Computed values

GaIr3La4 (Pmm2, orthorhombic), external pressure of 3 GPa by r²SCAN → volume 24.1 Å³/atom
Mn2Co3Si (P63/mmc) by GGA-PBEsol → volume 11.3 Å³/atom
RbTlAg2Te2 (Pnnm), P2/m order with 75% unlike pairs by r²SCAN → volume 32.5 Å³/atom
TaCu3 (Pmmn) by EAM (force field) (remark: doubtful: it relaxed to a cell whose proportions differ from the given one's by over 8%) → volume 12.6 Å³/atom
W2N3I3 (Pm) by r2SCAN+rVV10 → volume 23.8 Å³/atom
Mo2Mn5 (I4/mmm, tetragonal) by GGA-PBEsol (remark: doubtful) → volume 12.3 Å³/atom
ZrAg3KSe2S2 (Cmm2, orthorhombic), +2% (001) biaxial strain by HSE → volume 29.6 Å³/atom
CaS2C2O6F6 (R-3, rhombohedral), +1.2% (0001) biaxial strain by rev-vdW-DF2 (remark: doubtful: the pseudopotential, basis or grid may have caused an error) → volume 15.0 Å³/atom
Au2MgF12 (P-4m2, tetragonal), external pressure of 2 GPa by r2SCAN+D3(BJ) → volume 14.1 Å³/atom
Ag6SrAs2 (P4/mmm, tetragonal) by r²SCAN → volume 20.1 Å³/atom
L12 In3Tm by rMS-RPBEl → volume 24.6 Å³/atom; vs measured: volume = 23.53 Å³/atom (diffraction)
AuNi2Fe (R-3m, rhombohedral), -1.5% (0001) biaxial strain by EAM (force field) → volume 12.7 Å³/atom